First-principles data

BiO6PSr2 (space group Cmc2_1) / MACE-MPA-0 (machine-learned potential) / formation energy from the elements: -2.66 eV atom⁻¹
P8Se11Te (space group P1) / MACE-MPA-0+D3(BJ) (machine-learned potential) / polycrystalline shear modulus in the Voigt-Reuss-Hill approximation: 10.28 GPa / aggregate Young's modulus Y (VRH): 26.33 GPa / Poisson's ratio (Hill): 0.280
IrNbSi (space group Pnma) / PET-MAD-S 1.6 (machine-learned potential) / cell volume per atom: 14.7 Å^3/atom; vs experiment: volume 14.76 Å³/atom (diffraction)
Nb2TiWC4 (space group P3m1) / HSE06 / cell volume per atom: 12.5 Å^3/atom
CrFe3V8 (space group C2/m) / MACE-MPA-0 (machine-learned potential) (remark: without LO-TO splitting) / highest phonon wavenumber at q = 0 (without LO–TO splitting): 247 cm^-1
monoclinic Cu2GeS3, -3% biaxial strain in the (100) plane / HSE06 / calculated band-gap energy: 1.62 eV; vs experiment: unstrained Cu2GeS3 (Cc): band gap 1.59 eV (exciton photoluminescence)
Ca3O7V2 (space group I4/mmm), on the lattice of Sr3V2O7 / PBEsol / magnetic moment: 0.01 μB/atom
CuSbSn (space group F-43m) / r2SCAN / aggregate compressional wave velocity V_P: 3.508 km s⁻¹ / polycrystalline shear wave velocity: 1.409 km s⁻¹ / elastic-constant Debye temperature T_D: 166.9 K
Al4P3Bi (space group I-42m) / r2SCAN / density: 3.726 g/cm^3 / mean nearest-neighbour distance: 2.418 Å / cell parameter a: 5.683 Å / length of lattice vector c: 11.31 Å / mean distance d_avg of the 4 nearest atoms from the Al site: 2.462 Å
Cd2HgMg3Se6 (space group P3m1), at 8 GPa / HSE06 / calculated band-gap energy: 1.97 eV
As3Cd2Ge2P (space group C2), on the lattice of Hg2Ge2PAs3 / M06 / calculated band-gap energy: 1.16 eV
BrO6RhSr (space group P312) / PBEsol / C13: 53.85 GPa / C33: 118.2 GPa / C44: 43.07 GPa / Poisson's ratio (Hill): 0.293 / aggregate compressional wave velocity V_P: 5.720 km s⁻¹ / polycrystalline shear wave velocity: 3.096 km s⁻¹
AsCaO6Sb (space group P-31m), on the lattice of SrSbAsO6 / GW (G0W0@r2SCAN) / calculated band-gap energy: 5.22 eV
Fe7Ni (space group Pmmm) / r2SCAN+rVV10 / density of states within about 0.2 eV of the Fermi energy: 0.545 states/eV per atom / DOS spin polarization near E_F: -50.57 % / maximum spin magnetic moment on a single atom: 2.998 μ_B
HfSe2 (space group Pca2_1) / TASK / direction-averaged hole mass m_h (harmonic mean): 0.314 mₑ
AlGa3InN5 (space group R3m) / revTPSS / cell volume per atom: 9.9 Å^3/atom